DFT results

[r2SCAN+D3(BJ)] beta-zirconium nitride chloride, -4.5% biaxial strain parallel to (0001): volume = 16 Å³/atom; vs observed: unstrained ZrNCl (R-3m): volume = 17.29 Å³/atom (diffraction)
[MACE-MPA-0 (machine-learned potential)] tetragonal KBiTi2O6 (P4/mmm, No. 123): volume = 12 Å³/atom
[PBE] monoclinic RuCo3N (C2, No. 5): volume = 11 Å³/atom
[PBE] cubic TiFe (Pm-3m, No. 221): volume = 13 Å³/atom; vs observed: volume = 13.18 Å³/atom (diffraction)
[PET-MAD-S 1.6 (machine-learned potential)] hexagonal K5AgTe3 (P-62m, No. 189), pressurized to 0.5 GPa: volume = 42 Å³/atom
[PBE] monoclinic silver carbonate (C2/c, No. 15): volume = 15 Å³/atom; vs observed: Ag2CO3 (P21/m): volume = 12.57 Å³/atom (diffraction)
[PBE+D3(BJ)] WMoS4 (P-6m2), +1.2% biaxial strain in the (0001) plane: volume = 18 Å³/atom
[GFN1-xTB (tight binding)] orthorhombic titanium dioxide (Pnma, No. 62), -1.5% biaxial strain parallel to (001) (remark: doubtful: it relaxed to a cell whose proportions differ from the given one's by over 8%): volume = 15 Å³/atom; vs observed: unstrained TiO2 (P42/mnm): volume = 10.41 Å³/atom (diffraction)